[DFT (PBE)] rutile HfO2: energy relative to the C2/m phase = -20.45 meV atom⁻¹
[optB88-vdW] SnSi5C2Ge4 in Pm: heat of formation = 0.30 eV atom⁻¹
[DFT (PBE)] NiPt3Ge2Si2 in Pm, (010) plane strained biaxially by +1.6%, remaining dimensions unchanged: mean nearest-neighbour (NN) spacing = 2.427 Å, minimum first-shell coordination distance d_min of Ge = 2.464 Å, largest Ge–ligand distance in the first coordination shell = 2.914 Å
[DFT (PBE)] TiZrPbSrO6 in F-43m, (001) plane strained biaxially by +3.6%: calculated electronic band gap = 2.25 eV
[DFT (PBE)] GaIn7 in Cmmm, uniaxially strained by +1.5% along [100]: calculated electronic band gap = 0.00 eV
[DFT (PBE)] Heusler AlRu2Ta: frequency of the lowest Γ-point optical mode (negative values denote imaginary frequencies) = 168.9 cm-1
[WC] Ag2Se in Pn-3m: cell volume per atom = 29.4 Å³ per atom [expt.: Ag2Se (P212121): volume 19.80 Å³/atom (diffraction)]
[PET-OMAD-S (machine-learned potential)] KNa2S3 in Amm2, uniaxially strained by +2.25% along [100], zero transverse strain: strain energy = 1.399 meV atom⁻¹, uniaxial stress (tension positive) = 0.777 GPa
[RPBE+D3] Al2AsSb in P-4m2, with the lattice vectors of Ga2AsSb: calculated electronic band gap = 0.78 eV
[rev-vdW-DF2] Tl2ClI in Amm2, (001) plane strained biaxially by -1.6%: lattice parameter a = 4.941 Å, lattice constant b = 4.453 Å, length of lattice vector c = 12.59 Å, mass density = 6.848 g cm⁻³, mean nearest-neighbour (NN) spacing = 3.147 Å, minimum first-shell coordination distance d_min of I = 3.281 Å
[r2SCAN meta-GGA] MoSiC2 in P3m1, (0001) plane strained biaxially by +1.5%: cell volume per atom = 11.8 Å³ per atom
[DFT (PBEsol)] BeNaSb in P63/mmc, (0001) plane strained biaxially by -2.4%: frequency of the lowest Γ-point optical mode (negative values denote imaginary frequencies) = 48.97 cm-1
[PBE+D3(BJ)] Sb2SSeTe in R3m: hole effective mass (harmonic mean over directions) = 0.192 m0, G_Hill = 26.06 GPa, VRH-averaged elastic modulus E = 64.65 GPa, C11 = 92.18 GPa, C12 = 25.84 GPa
[DFT (PBE)] AgBiS2 in R-3m: cell volume per atom = 22.6 Å³ per atom [expt.: AgBiS2 (P-3m1): volume 22.79 Å³/atom (diffraction)]
[PET-OMat-S (machine-learned potential)] wurtzite SiGe, (0001) plane strained biaxially by +3%, remaining dimensions unchanged: strain energy = 21.69 meV atom⁻¹, ⟨σ∥⟩ (tension positive) = 4.917 GPa
[CHGNet 0.3.0 (machine-learned potential)] Mo2O3S3 in C2/m, pressure: 2.5 GPa: cell volume per atom = 19.3 Å³ per atom
[CHGNet 0.3.0+D3(BJ) (machine-learned potential)] GeSiO4 in P63, (0001) plane strained biaxially by -1%: cell volume per atom = 16.1 Å³ per atom
[DFT-LDA] 6H-SiC, relaxed from P63mc (remark: doubtful: it includes the strain energy of another functional's geometry): heat of formation = -0.29 eV atom⁻¹ [expt.: formation enthalpy -65.2 kJ/mol, or -0.338 eV/atom (6H, 298 K)]
[DFT-LDA] Sn4In in Ccce: density of electronic states g(E) within roughly 0.2 eV on either side of the Fermi level = 0.523 states/eV per atom
[PBE+D3(BJ)] AgLi2HF2 in P-3m1, (0001) plane strained biaxially by -2.25%: density of electronic states g(E) within roughly 0.2 eV on either side of the Fermi level = 0.062 states/eV per atom, strain energy = 4.160 meV atom⁻¹, ⟨σ∥⟩ (tension positive) = -3.101 GPa
[PBE+D3] PbCdO2, sheet, biaxially strained in plane by +2%: effective mass of electrons = 0.74 m0
[DFT (PBE)] Au2Se3 in Fdd2 (remark: doubtful): G_Hill = 12.54 GPa, VRH-averaged elastic modulus E = 33.56 GPa, polycrystalline Poisson's ratio ν (Hill average) = 0.338, polycrystalline longitudinal sound velocity = 2.446 km/s, polycrystalline transverse sound velocity = 1.210 km/s, elastic Debye temperature θD = 139.3 K
[DFT (PBEsol)] In3ScN4 in Cm: lattice parameter a = 12.80 Å, lattice constant b = 3.532 Å, length of lattice vector c = 6.100 Å, mass density = 6.098 g cm⁻³, mean nearest-neighbour (NN) spacing = 2.126 Å, ∠(a, c) of the conventional cell = 118.4 degrees
[DFT (PBEsol)] Al3P2As in P3m1, -2.4% biaxial strain in the (0001) plane: relative change in the (0001) interplanar spacing = 1.381 %